DFT results

Compound, Symmetry, Method, Result, experiment
SmCo9Si4, I4/mcm, r2SCAN, cell volume per atom 12.2 Å^3/atom, volume = 12.45 Å³/atom (diffraction)
LiEr4Ge4, Pnma, r2SCAN, crystal density 8.23 g/cc; energy above the lowest-energy combination of other phases -20 meV atom⁻¹; D(E_F) 0.36 per eV per atom, -
(10-14)-oriented CaCd(CO3)2 surface, R-3, r2SCAN, VBM depth below vacuum 6.32 eV, -
CsLiCrO4, F-43m, HSE06 with independent particles, "V_d (HSE06 bands) 20.0; electronic dielectric constant ε_∞ (HSE06, IPA) 3.11; HSE06 absorption coefficient at 193 nm 64.64 per μm", -
Sc7Pd2Te2, Imm2, r2SCAN, cell volume per atom 22.5 Å^3/atom, -
Sc2Cu2P3, C2/m, r2SCAN, cell volume per atom 15.9 Å^3/atom, -
Mg3MnTe4, P-3m1, r2SCAN, net magnetization 0.00 μB per atom, -
MnAl12, Im-3, r2SCAN, shear modulus G 66 GPa; Young modulus 156 GPa, -